Within DFT-PBEsol, the Va_{Cd}⁰ defect (site 2 of 2) in ordered Mg0.375Cd0.375Zn0.25Se (space group P-4, #81) (32-atom simulation cell) (remark: doubtful: the moment doesn't fit the electron count, so bands are partly filled on this k-mesh) is found to have a net spin magnetic moment per cell of 1.08 Bohr magnetons and a largest atomic spin magnetic moment of 0.156 Bohr magnetons.

The Ti_{La}⁰ defect in LaTiSb2 (space group P4/nmm, #129) (pure-element reservoirs, 32-atom supercell) was studied in vdW-DF-cx (remark: doubtful: it includes the strain energy of another functional's geometry), where its E_f equals 3.2 eV.

A film, in (100) orientation, of NbPd (around 9 Å in thickness, indices relative to the ordered structure's axes, outermost Nb exchanged for Ta) was studied in DFT-HSE06, where its E_vac − EF equals 4.5 eV.

Se substituting for P in La8As3P3N (space group R-3m) (1 in 6) was studied in DFT-PBEsol, where its electronic DOS in a window of about ±0.4 eV centered on the Fermi energy equals 0.592 states/eV per atom.

The (100) surface of Fe2PdNi (space group I4/mmm, #139) (film 3.6 angstroms in thickness) was studied in HSEsol, where its electronic DOS in a window of about ±0.2 eV centered on the Fermi energy equals 0.346 states/eV per atom, its spin polarization near EF equals -21.66 % and its largest atomic spin magnetic moment equals 3.405 Bohr magnetons.

Within DFT-r2SCAN, Ta8Nb5 (space group P-1, #2) is found to have a length of lattice vector a of 5.473 Å, a b of 5.478 Å and a lattice parameter c of 8.109 Å.

Within HSE06+D3(BJ), the Ta_{Hf} defect in 1T-HfTe2 (space group P-3m1, #164) (1 in every 9 substituted) is found to have an electronic DOS in a window of about ±0.4 eV centered on the Fermi energy of 0.238 states/eV per atom.

Within LAK, the (11-20) surface of ZnAlSbTe (space group R3m) (4.3 Å film) (remark: doubtful: it includes the strain energy of another functional's geometry) is found to have a surface energy γ of 0.4 J/m2.

HfTi2TaN4 (space group P3m1, #156) was studied in PET-MAD-S 1.6 (machine-learned potential), where its polycrystalline shear modulus in the Voigt-Reuss-Hill approximation equals 193.3 GPa, its modulus of elasticity (Hill average) equals 459.9 GPa, its elastic modulus C11 equals 533.7 GPa, its elastic modulus C12 equals 133.3 GPa, its elastic modulus C13 equals 77.32 GPa and its elastic modulus C33 equals 580.9 GPa.

Within DFT-PBEsol, the (010) surface of Cd2HgSe2Te (space group Cm) (6.6 Å film) is found to have a valence band maximum below the vacuum level of 5.4 eV.

BaCu4P2 (space group R-3m, #166) was studied in DFT-r2SCAN, where its E_form equals -0.4 eV atom⁻¹.

Within DFT-PBEsol, the (001) surface of TiNb10 (space group C2/m, #12) (film 6.2 angstroms in thickness) is found to have a calculated bandgap energy of 0.0 eV.

The (110) surface of ZrTi2C3 (space group I4/mmm, #139) (film 4.4 angstroms in thickness) was studied in DFT-PBEsol, where its surface energy γ equals 1.8 J/m2.

Within DFT-PBEsol, the (100) surface of Zr2TiO6 (space group P4_2/mnm, #136) (film 9.5 angstroms in thickness) is found to have a valence band maximum below the vacuum level of 7.5 eV.

Within DFT (LDA), the Va_{As}⁰ defect (next to 4 In) in ordered In0.625Ga0.375As (space group P3m1, #156) (32-atom simulation cell) (remark: doubtful) is found to have a net spin magnetic moment per cell of 0.000 Bohr magnetons and a largest atomic spin magnetic moment of 0.000 Bohr magnetons.

ordered WS1.5Se0.5 (space group P2/m, #10) was studied in BEEF-vdW, where its average volume per atom equals 20 Å³/atom.

Within PET-OMat-S (machine-learned potential), V8Sn (space group I4/mmm) is found to have a polycrystalline shear modulus in the Voigt-Reuss-Hill approximation of 47.88 GPa, a modulus of elasticity (Hill average) of 130.4 GPa, an elastic modulus C11 of 216.5 GPa, an elastic modulus C12 of 124.9 GPa, an elastic modulus C13 of 124.6 GPa and an elastic modulus C33 of 235.6 GPa.

When W0.5Mo0.5SSe (alloy, P63/mmc) is measured, the optical gap is 1.74 eV (nanostructure, UV-Vis absorbance). ordered W0.5Mo0.5SSe (space group P2/m, #10) was studied in rVV10, where its calculated minimum direct energy gap equals 1.252 eV.

Within DFT-PBEsol, the Va_{Ru}⁰ defect (next to 8 Ru and 4 Ta) in Ta2Ru5Co (space group P4/mmm, #123) (32-atom simulation cell) is found to have an electronic DOS in a window of about ±0.4 eV centered on the Fermi energy of 1.112 states/eV per atom.

The Mo_{Ta} defect in LiTaO3 (space group Cmcm, #63) (1 in every 6 substituted) was studied in DFT-PBEsol (remark: doubtful), where its substitution energy E_sub equals 3.2 eV.

Within DFT-HSE06, the Ti_{Sc} defect in a sheet of ScSe2 (1 in every 12 substituted) is found to have a calculated largest eigenvalue gap in the neighborhood of the Fermi level of 1.226 eV, a calculated energy separation between the highest filled and lowest empty states of 1.226 eV, a net spin magnetic moment per cell of 1 Bohr magnetons and a largest atomic spin magnetic moment of 0.349 Bohr magnetons.

The Cd_{Ni} defect in BiNiF6 (space group R-3, #148) (1 in every 4 substituted) was studied in r2SCAN+rVV10 (remark: doubtful: the cells may differ in a second way, such as a distortion that only some of them made, so their differences needn't come from the stated change), where its net spin magnetic moment per cell equals 2.002 Bohr magnetons and its largest atomic spin magnetic moment equals 0.853 Bohr magnetons.

Within DFT-PBEsol, the (010) surface of Cd3HgS4 (space group Pmn21) (14.3 Å film) is found to have a surface energy γ of 0.3 J/m2.

The Va_{Ge}⁰ defect in Ti6GeSi2 (space group P31m, #157) (pure-element reservoirs, 54-atom supercell) was studied in N12 (remark: doubtful: it includes the strain energy of another functional's geometry), where its E_f equals 3.4 eV.